DFT results

Compound	Symmetry	experiment	Theory	Remark	top zone-centre optical mode [cm-1]
NiAlCrO4	P41	-	r²SCAN+U	without LO-TO splitting	727
fluorite neptunium dioxide	-	-	r2SCAN	without LO-TO splitting	441
silver monofluorophosphate	C2/c	-	r2SCAN	without LO-TO splitting	1090
Gd2S3-type scandia	-	Sc2O3 (Ia-3): highest zone-centre phonon = 669 cm⁻¹ (powder, Raman)	r2SCAN	without LO-TO splitting	681
BiIn2GaS6	P21/m	-	r²SCAN+rVV10	without LO-TO splitting	400
cobalt pyroarsenate	Cm	-	r²SCAN+U	without LO-TO splitting	965
lanthanum fluoride	Pmmn	-	r2SCAN	without LO-TO splitting	443
GaSCl	Pmn21	-	r²SCAN+rVV10	without LO-TO splitting	422
AgCrSnSe2S2	Imm2	-	r2SCAN	without LO-TO splitting	337
Sr3Mn2VO9	P2/c	-	r²SCAN+U	has imaginary modes; without LO-TO splitting	795
Ti3Si	P42/n	-	r2SCAN	without LO-TO splitting	400
Cs2Ag2HfS4	C222	-	r²SCAN+rVV10	without LO-TO splitting	370
zinc hydroxyphosphate	P-1	highest zone-centre phonon = 3446 cm⁻¹ (Raman spectroscopy)	r2SCAN	without LO-TO splitting	3634
BaZr(AsO4)2	P-3	-	r2SCAN	has imaginary modes; without LO-TO splitting	961
D019 Fe3Ga	P63/mmc	-	r2SCAN	has imaginary modes; without LO-TO splitting	305
lithium tetrabromogallate	P21/c	-	r²SCAN+rVV10	without LO-TO splitting	311
Mg30CdZnO32	P4/mmm	-	r2SCAN	without LO-TO splitting	649
HgCd3Te4	I-42m	-	r²SCAN+rVV10	without LO-TO splitting	155
CdAl2SeS3	P1	-	r2SCAN	without LO-TO splitting	443
zinc dichromate	P21	-	r2SCAN	without LO-TO splitting	1079
MgIn2F4	C2/c	-	r2SCAN	without LO-TO splitting	444
YbCdPb	P-62m	-	r2SCAN	without LO-TO splitting	122
Mo2TeS3	P3m1	-	r²SCAN+rVV10	without LO-TO splitting	456
LaTaO4	Cmc21	LaTaO4 (P21/c): highest zone-centre phonon = 832 cm⁻¹ (polycrystal, 97.5% dense, infrared reflectivity fit)	r2SCAN	without LO-TO splitting	828